Simulation summary

Crystal  Space group  Case  experiment  Method  Remark  Result
hexagonal Hf₂N₂Se  P6₃/mmc  -  -  HISS  -  calculated smallest direct gap 3.289 eV
rock-salt GaN  Fm-3m  Li replacing Ga, substitution level 1/27  undoped GaN (P63mc): band gap = 3.44 eV (direct)  PBEsol  -  calculated widest gap near the Fermi level 0.918 eV; calculated gap between filled and empty levels 0.000 eV
orthorhombic Ca₃Mg₂In₂  Immm  (001)-oriented surface, film thickness 10.5 Å  -  PBEsol  -  density of states within about 0.2 eV of the Fermi level 0.661 states/eV per atom
tetragonal Pt₅AgSi  P4/mmm  Ga replacing Si, substitution level 1/4  -  rMS-RPBEl  -  density of states within about 0.4 eV of the Fermi level 0.748 states/eV per atom
trigonal Mg₂SiO₄  P-3m1  In replacing Si, substitution level 1/6  -  r2SCAN+rVV10  -  substitution energy 7.74 eV
tetragonal Hf₂CrIn  P4/mmm  neutral O in an interstitial position, 32-atom simulation cell  -  rVV10  -  density of states within about 0.4 eV of the Fermi level 0.704 states/eV per atom
monoclinic La₆AuGa  C2/m  Li replacing Au, substitution level 1/4  -  r2SCAN  doubtful: the cells may differ in a second way, such as a distortion that only some of them made, so their differences needn't come from the stated change  density of states within about 0.4 eV of the Fermi level 1.153 states/eV per atom
hexagonal BaNi₂Si  P6₃/mmc  neutral Si monovacancy, relative to the pure elements, supercell of 32 atoms  -  HSE06  doubtful: it includes the strain energy of another functional's geometry  formation energy 3.47 eV
cubic Mn₄GeS₈  F-43m  -  -  SevenNet-0 (machine-learned potential)  -  lowest optical phonon at the zone centre (negative if imaginary) 85.26 cm⁻¹
A15 V₃Pd  -  -  -  SOGGA  -  formation energy -0.16 eV/atom
tetragonal Al₂Te₃  I4₁md  -  Al2Te3 (phase not stated): band gap = 2.5 eV  evGW0@r2SCAN  -  calculated band gap 2.97 eV
orthorhombic MgCd₂SSe₂  Cmc2₁  Te replacing Se, substitution level 1/12  -  GW (G₀W₀@r2SCAN)  -  calculated widest gap near the Fermi level 2.430 eV; calculated gap between filled and empty levels 2.430 eV
monoclinic CaCdI₄  C2/m  2D sheet, 2-layer  -  rVV10  -  cleavage energy 0.26 J/m2
tetragonal ScHfTi₂Sb₂  I4mm  Mo replacing Ti, substitution level 1/10  -  LDA  doubtful: it includes the strain energy of another functional's geometry  substitution energy 0.52 eV
tetragonal Ni₂MnGa  I4/mmm  -  Ni2MnGa (L2_1, Fm-3m): ordered moment = 2.74 μB (for Mn, extrapolated to 0 K, polarised neutron scattering)  LDA  -  density of states within about 0.2 eV of the Fermi level 0.626 states/eV per atom; mean Fermi velocity 3.168 10⁵ m/s; spin polarisation near the Fermi level -19.60 %; largest spin moment on one atom 3.051 μB
tetragonal CaZrIr₂Al  I-4m2  -  -  MACE-MPA-0 (machine-learned potential)  -  volume 20.4 Å³/atom
monoclinic TiMnO₄  P2/c  (001)-oriented surface, film thickness 7.3 Å  -  r2SCAN  not the ground state  largest spin moment on one atom 2.588 μB
B2 ScAg  Pm-3m  -  volume = 19.86 Å³/atom (diffraction)  r2SCAN  -  volume 20.0 Å³/atom
Y7Pd2Se2  Imm2  (010) surface, 22.7 Å film  -  r2SCAN  -  mean distance to the nearest neighbour 2.886 Å; distance between the film's outermost nuclei 21.38 Å; shortest distance between two atoms 2.718 Å
GaAl5As5Sb  P3m1  neutral Al-on-Ga antisite, 48-atom cell  -  DD-RSH-CAM  -  calculated widest gap near the Fermi level 1.178 eV; calculated gap between filled and empty levels 1.178 eV
tetragonal Ru₄PdSi₅  P4/mmm  -  -  PBEsol  -  lowest optical phonon at the zone centre (negative if imaginary) 58.04 cm⁻¹
Zn7S4Se3  R3  neutral S vacancy (site 2 of 2), 28-atom cell, from the pure elements  -  HSE06  -  formation energy 4.00 eV
monoclinic Pd₂AsSe  P2₁/c  -  -  MACE-MPA-0 (machine-learned potential)  -  bulk modulus 83 GPa
triclinic Hf₆Ir₅Rh  P-1  neutral Ir monovacancy (next to 8 Hf, 4 Ir and 2 Rh), 24-atom simulation cell  -  HSE06  -  density of states within about 0.4 eV of the Fermi level 0.393 states/eV per atom